Calculated properties

CaSb2 (C2/m); r2SCAN+rVV10; B_0 41 GPa [experiment: CaSb2 (P21/m): bulk modulus 34.7 GPa (powder, synchrotron X-ray diffraction in a diamond anvil cell)]
ordered CdSe0.75S0.25 (Pmn21, #31); DFT (r2SCAN); B_0 53 GPa
GdMnAl4 (Cmcm); DFT (r2SCAN); B_0 81 GPa
AcBi2Hg (P4/nmm, #129); DFT (PBEsol); B_0 56 GPa
C4Na2O8Sn (C2/c, #15); DFT (r2SCAN); B_0 27 GPa
CaInBr3 (Cmcm); r2SCAN+rVV10; B_0 24 GPa
PtGe (P63/mmc); DFT (r2SCAN); B_0 167 GPa
Zr5C3Bi2 (R-3m); DFT (r2SCAN); B_0 139 GPa
Cu4LaZn2 (I4/mmm, #139); r2SCAN+rVV10; B_0 106 GPa
S6Sb2Te (C2/m, #12); r2SCAN+D4; B_0 34 GPa
AsO4TlZn (P21, #4); r2SCAN+rVV10; B_0 46 GPa
AgErSn (P63mc, #186); r2SCAN+rVV10; B_0 85 GPa
Cu5S4 (I-42m, #121); DFT (r2SCAN); B_0 90 GPa
Ti6N (P-31c); DFT (r2SCAN); B_0 140 GPa
Au2TiAl (Fm-3m); DFT (PBEsol); B_0 158 GPa
BaLaPd2Sb2 (P-3m1, #164); r2SCAN+rVV10; B_0 71 GPa